TiCu4 (Pnma): calculated and measured properties

Formation energy
- calculated, DFT-r2SCAN: -0.091 eV/atom
- calculated, r²SCAN+D3(BJ): -0.099 eV/atom
- calculated, r²SCAN+rVV10: -0.096 eV/atom
- calculated, PET-OMAD-S (machine-learned potential): -0.097 eV/atom
- calculated, PET-MAD-S 1.6 (machine-learned potential): -0.09 eV/atom
- calculated, DFT-PBEsol: -0.104 eV/atom
- expt.: -27.65 kJ/mol, or -0.05731 eV/atom (formation enthalpy, calorimetry)

Melting point
- calculated, PET-MAD, by thermodynamic integration, by a universal potential: 1231 K
- calculated, PET-MAD corrected by r²SCAN, by thermodynamic integration: 1229 K
- expt.: 870 °C, or 1143 K (β, incongruent, peritectic)
- expt.: 885 °C, or 1158 K (β, incongruent, peritectic)